Computed values

1. Ta4NiAl in P4/mcc: DFT-r2SCAN cell volume per atom 16.4 Å^3/atom
2. Sc3Pt2In3 intermetallic in P-62m: DFT-r2SCAN cell volume per atom 20.2 Å^3/atom
3. SrRhF6 (strontium rhodium fluoride) in P-1: DFT-r2SCAN cell volume per atom 12.7 Å^3/atom
4. ZnMnSi2O6 in C2/c: DFT-r2SCAN cell volume per atom 11.5 Å^3/atom
5. Ca3ScPd4 intermetallic in P4/mmm: DFT-r2SCAN cell volume per atom 20.6 Å^3/atom
6. Zn3GaO4 in I-42m: DFT-r2SCAN cell volume per atom 12.2 Å^3/atom
7. MgHg2Te3 in Cc: r2SCAN+rVV10 cell volume per atom 34.3 Å^3/atom
8. PTeSe3 in R3m: r2SCAN+rVV10 cell volume per atom 23.3 Å^3/atom
9. La2HgS4 in C2/m: DFT-r2SCAN cell volume per atom 28.9 Å^3/atom
10. Sc3Ru2Au intermetallic in P4/mmm: DFT-r2SCAN cell volume per atom 17.2 Å^3/atom
11. Ti2NbSn intermetallic in P42/mmc: DFT-r2SCAN cell volume per atom 18.3 Å^3/atom
12. Sr5Rh6O18 in Im-3: DFT-r2SCAN cell volume per atom 13.7 Å^3/atom
13. YSc(BO3)2 in R-3: DFT-HSE06 cell volume per atom 10.9 Å^3/atom
14. CaCu5-type SrPt5: r2SCAN+rVV10 cell volume per atom 18.4 Å^3/atom; vs lab value: volume 18.35 Å³/atom (diffraction)
15. Li4HgBi3 in P4/mmm: r2SCAN+rVV10 cell volume per atom 21.9 Å^3/atom
16. orthorhombic perovskite gadolinium orthogallate: DFT-HSE06 cell volume per atom 11.2 Å^3/atom
17. Ra2Sc2O5 (radium scandium oxide) in Pbam: DFT-r2SCAN cell volume per atom 16.4 Å^3/atom
18. Ti8N2H in C2/m: DFT-r2SCAN cell volume per atom 13.2 Å^3/atom
19. Si2Te in Cmcm: HSE06+D3 cell volume per atom 24.6 Å^3/atom
20. MgGaAlTe4 (magnesium gallium aluminum telluride) in I-4: r2SCAN+rVV10 cell volume per atom 32.0 Å^3/atom
21. CuHg2GaS4 (copper mercury gallium sulfide) in I-42m: DFT-r2SCAN cell volume per atom 22.1 Å^3/atom
22. YAgTe2 (yttrium silver telluride) in P-421m: r2SCAN+rVV10 cell volume per atom 29.3 Å^3/atom
23. barium trisulfide in P-421m: r2SCAN+rVV10 cell volume per atom 24.6 Å^3/atom; vs lab value: BaS3 (P21212): volume 24.16 Å³/atom (diffraction)
24. CaHgO2 (calcium mercury oxide) in R-3m: r2SCAN0 cell volume per atom 17.1 Å^3/atom